| crystal | space group | case | theory | volume [Å³/atom] | lab value |
|---|---|---|---|---|---|
| Ga2AlAs3 | P31m | - | r²SCAN | 22.8 | - |
| Ti3V3C5N | P4/mmm | - | HSE12 | 9.2 | - |
| HP-Bi2O3 | - | (0001) in-plane biaxial strain of -0.8% | HSE | 16.1 | unstrained Bi2O3 (P-421c): volume 16.91 Å³/atom (diffraction) |
| GaAl2MgBa | F222 | - | r2SCAN+D3(BJ)-ATM | 24.4 | - |
| LaGa2Ge2 | P-3m1 | - | MACE-MPA-0 (machine-learned potential) | 23.0 | - |
| Pd5In | P-62m | - | GGA-PBEsol | 15.3 | - |
| CdRh | P213 | - | r²SCAN | 16.8 | - |
| BiLi2SbS4 | P2/m | - | r²SCAN | 21.0 | - |
| In4PAs3 | Pmm2 | - | GFN1-xTB (tight binding) | 27.7 | - |
| low-pressure Mg3BN3 | - | (0001) in-plane biaxial strain of -1.5% | rev-vdW-DF2 | 12.5 | unstrained Mg3BN3 (P63/mmc): volume 12.46 Å³/atom (diffraction) |
| AlTl2La3 | C2/m | - | r²SCAN | 30.4 | - |
| CsY2TlS4 | P-6m2 | - | HSE | 27.6 | - |
| Ni2CoFe3 | Pmmm | - | optPBE-vdW | 11.4 | - |
| Cu2ScYGe2 | P3m1 | - | r²SCAN | 17.6 | - |
| Sn2Ti6O | P-3m1 | - | GGA-PBEsol | 15.6 | - |
| Ga2In2PAs3 | Fmm2 | - | r²SCAN | 24.8 | - |